Calculated properties

LiFeVO4 (space group Imma); r2SCAN+U; modulus of elasticity in shear 49 GPa; elastic modulus 129 GPa
tetragonal CsYIr4Si4 (space group P4/mmm); DFT (r2SCAN); magnetization M 0.00 μ_B/atom
hexagonal YGa2(10-12) surface (space group P6/mmm); DFT (r2SCAN); vacuum work function 3.54 eV
monoclinic Mg5SnV12O36 (space group C2/m); DFT (r2SCAN); heat of formation -2.59 eV per atom
cubic NbPtAl (space group F-43m); r2SCANh; magnetization M 0.00 μ_B/atom
tetragonal Rb2SrTi2O6 (space group I4/mmm); DFT (r2SCAN); modulus of elasticity in shear 37 GPa; elastic modulus 97 GPa
CdTe (space group I-43d); r2SCAN+rVV10; theoretical density 5.97 g/cm^3; energy relative to competing phases 102 meV atom⁻¹; cohesive energy 2.32 eV per atom [expt.: CdTe (phase not stated): density 5.87 g/cm³ (4 K); CdTe (zincblende, F-43m): cohesive energy 2.08 eV per atom]
monoclinic Pr3IrTe4 (space group Cc); r2SCAN+rVV10; theoretical density 8.13 g/cm^3; energy relative to competing phases 51 meV atom⁻¹
tetragonal ordered Cd0.5Zn0.5Te (space group P-4m2), Sb_Te center; the study of a defect (r2SCAN+rVV10, against HSE06's band edges, with one trapped carrier's self-interaction removed); ΔEf of the defect at midgap under optimal growth conditions for its formation 0.45 eV
Ta3Zn (space group P4/nmm); DFT (r2SCAN); heat of formation 0.07 eV per atom
tetragonal Tl4Sr8AlNb10ReO40 (space group P4/m); DFT (r2SCAN); ε∞ (r2SCAN) 4.68
hollandite-type BaTi6O12 (space group I4/m); r2SCAN+U (remark: the magnetic order is undecided); magnetization M 0.11 μ_B/atom
1T-PtS2 (space group P-3m1); r2SCAN+rVV10; volume per atom 18.7 Å³ per atom [expt.: volume 18.26 Å³/atom (diffraction)]
PdPtSe2 (space group P42/mmc); DFT (r2SCAN); magnetization M 0.00 μ_B/atom
monoclinic TlAc3O3 (space group C2/m), neutral Vac_O center; r2SCAN+rVV10; change in total cell magnetization due to one vacancy 0.00 μB
hexagonal HgZr4N3(10-10) surface (space group P6_3/mmc); DFT (r2SCAN); vacuum work function 3.18 eV